DFT results

According to DFT-PBE, Mo has a volume of 15.8 Å³ per atom. Measurements on it find a volume of 15.58 Å³/atom (diffraction).
At the DFT-PBEsol level, ZrCo6SiGe5 (P6mm) ((0001) biaxial strain, ε = +1.5%) shows a strain normal to the (0001) plane of -0.775 %.
According to DFT-PBE, Nb4TaZrN6 (P3m1) has a volume of 11.0 Å³ per atom.
At the DFT (LDA) level, Sn3STe2 (P3m1) (P3m1 ordered phase, 17% dissimilar pairs) shows a volume of 27.8 Å³ per atom.
At the DFT-PBEsol level, a sheet of CoCl2 (uniaxial strain of +1.5% parallel to the shortest primitive vector, no Poisson relaxation) (remark: without LO-TO splitting) shows a highest zone-center phonon of 261 cm⁻¹.
According to DFT-r2SCAN, AlIn3B2N6 (Cm) (5 GPa) has a longest distance from N to its first shell of neighbours of 1.852 Å and a change in volume of -2.813 %.
At the DFT-PBEsol level, LuFe6Ge3Si3 (P-6m2) (spins ferromagnetic) shows a density of states within about 0.4 eV of the Fermi level of 0.819 states/eV per atom, a spin polarisation near the Fermi level of -45.51 % and a largest spin moment on one atom of 1.174 μB.
At the r2SCAN+rVV10 level, tetragonal WPbO4 (6 GPa) shows an electron effective mass of 0.97 electron masses.
At the SevenNet-0 (machine-learned potential) level, MoCrN2 (R-3m) (remark: not the ground state) shows a shear modulus (Hill average) of 54.76 GPa, a Young's modulus (Hill average) of 150.5 GPa, an elastic constant C11 of 272.4 GPa, an elastic constant C12 of 159.4 GPa, an elastic constant C13 of 178.8 GPa and an elastic constant C33 of 225.0 GPa.
According to r2SCAN+D3(BJ), wurtzite AlSb (P63mc) (remark: doubtful: it includes the strain energy of another functional's geometry) has an energy relative to the zinc blende structure of 7.76 meV/atom.
According to HSE06@PBE, AlB2P3 (Cmcm) has a calculated band gap of 1.05 eV.
At the DFT-PBE level, GeSiO4 (P63) shows a formation energy of -2.18 eV per atom.